When Rb2S6Sb2Ti in P-1, No. 2 is calculated with HSE, the computed lowest direct bandgap is 1.48 eV.

We ran r²SCAN+U on O9Tc2V2 in C2/m, No. 12 and found that its computed lowest direct bandgap is 0.57 eV.

When CaNb2O4 in Pmc21, No. 26 is calculated with HSE, the computed lowest direct bandgap is 2.35 eV.

When CaF10Hg4 in R-3m, No. 166 is calculated with HSE, the computed lowest direct bandgap is 3.24 eV.

When BaMn3O4 in I-42m, No. 121 is calculated with r²SCAN+U, the computed lowest direct bandgap is 1.73 eV.

When Cu2MnSe4Sn in I-4, No. 82 is calculated with HSE, the computed lowest direct bandgap is 0.95 eV. Experimentally, Cu2MnSe4Sn (I-4) has a band gap of 0.88 eV (kesterite, direct).

When MgZnSi2P4 in P2221 is calculated with HSE, the computed lowest direct bandgap is 2.00 eV.

We ran HSE on Cl13Cu2Rb3Sn2 in Pmm2, No. 25 and found that its computed lowest direct bandgap is 1.23 eV.

We ran r²SCAN+U on Ba2Co4La2O11 in Pmmm, No. 47 and found that its computed lowest direct bandgap is 1.23 eV.

When BaTiS3 in P63mc is calculated with HSE, the computed lowest direct bandgap is 0.62 eV. Experiment gives BaTiS3 (hexagonal room-temperature phase, P63cm) a band gap of 0.3 eV (300 K, scanning tunnelling spectroscopy).

When Ag2S in P4212, No. 90 is calculated with HSE, the computed lowest direct bandgap is 1.48 eV. As measured, Ag2S (P21/c) has a band gap of 1.0 eV (diffuse reflectance spectroscopy).

We ran r²SCAN+U on LaMn2TaO6 in P21 and found that its computed lowest direct bandgap is 3.15 eV.